| Crystal | Space group | Case | Functional | Remark | Magnetic moment [μB/atom] | measured |
|---|---|---|---|---|---|---|
| tetragonal TiNi3Al4 | I4/mmm | (100) surface plane, d_slab = 5.8 Å | HSEsol | - | 0.30 | - |
| ScNiC2 | - | (100) thin film, approx. thickness 8 Å, Cu instead of the outermost Ni | HSE06 hybrid DFT | - | 0.04 | - |
| FeIr5 | Cm | (010) surface, 8.1 Å film | DFT-LDA | - | 0.47 | - |
| monoclinic Ca3EuP2Br2 | Pm | - | HSE06 hybrid DFT | - | 0.88 | - |
| TiNb2Ga2 | - | (100) thin film, thickness: approx. 14 Å, indexing: ordered cell, substitution: In for outermost Ga | DFT (PBEsol) | - | 0.09 | - |
| Zr3Ta2C5 | - | (100) film, about 14 Å thick ({211} on the underlying cubic axes), with Cr for the outermost Ta | DFT (PBEsol) | - | 0.14 | - |
| monoclinic CoPtCu5 | Cm | - | DFT (PBEsol) | - | 0.22 | - |
| monoclinic Fe3Pt2Ni | C2/m | (010) surface plane, d_slab = 7.9 Å | HSE06 hybrid DFT | - | 1.90 | - |
| L10 CoNi | P4/mmm | - | DFT (PBEsol) | - | 1.13 | CoNi (alloy, Fm-3m): saturation moment per atom = 1.235 μB (magnetic induction) |
| monoclinic Co2Ag3Al3 | Cm | - | DFT (PBEsol) | - | 0.10 | - |
| tetragonal Nb5Cr4Fe | P4/mmm | - | MGGAC | - | 0.34 | - |
| tetragonal K2CuO2 | I4/mmm | (110) surface plane, d_slab = 10.9 Å | PBEsol+U | - | 0.20 | - |
| tetragonal CaFeSn3 | I4mm | - | DFT (PBEsol) | - | 0.23 | - |
| trigonal Ir2Co3Ag | P3m1 | (11-20) surface plane, d_slab = 4.0 Å | DFT (PBEsol) | - | 1.10 | - |
| Ta2VFe | P4/mmm | - | MGGAC | doubtful | 0.02 | - |
| hexagonal plutonium trichloride | P6_3/m | (0001) surface plane, d_slab = 6.2 Å | DFT (PBEsol) | - | 1.25 | - |
| monoclinic Mn6Sn2CN | C2/m | - | r2SCAN meta-GGA | - | 1.96 | - |
| MnAl4 | - | (110) thin film, roughly 9 Å in thickness, a {210} face of the cubic parent, outermost aluminum substituted with thallium | optPBE-vdW | - | 0.30 | - |
| Rh6Ni5 | P-1 | - | DFT (PBEsol) | doubtful | 0.18 | - |
| trigonal Co3PdNi2 | P3m1 | - | DFT (PBEsol) | - | 1.11 | - |
| monoclinic Mn4PSb3 | Pm | - | DFT (PBEsol) | - | 0.95 | - |
| GdPdSb | - | (10-10) thin film, approx. thickness 8 Å, Pt instead of the outermost Pd | HSE06 hybrid DFT | - | 2.42 | - |
| V2Se3 | P-1 | (100) surface, 12.3 Å film | HSEsol | not the ground state | 0.80 | - |
| monoclinic RhSe2O8 | C2/m | - | rev-vdW-DF2 | - | 0.09 | - |